Simulation summary

* hcp elemental ruthenium (space group P6<sub>3</sub>/mmc), at a pressure of 8 GPa: PBEsol minimum optical phonon frequency ω<sub>min</sub> at the Γ point (imaginary modes negative) 202.6 cm-1
* tetragonal hafnium(IV) selenide (HfSe<sub>2</sub>) (space group I-42d): PBE (remark: doubtful) direction-averaged hole mass m<sub>h</sub> (harmonic mean) 2.040 mₑ
* D022 tantalum trialuminide: PBEsol density of states within about 0.2 eV of the Fermi energy 0.158 states/eV per atom, mean carrier speed at the Fermi energy 3.498 10⁵ m/s
* Sr2NiMoO6 (space group I4/m), +3% uniaxial strain along [100]: r2SCAN+rVV10 maximum local spin moment 1.675 μ_B; vs measured: unstrained Sr2NiMoO6 (I4/m): ordered moment = 1.92 μB (for Ni, 2 K, neutron powder diffraction)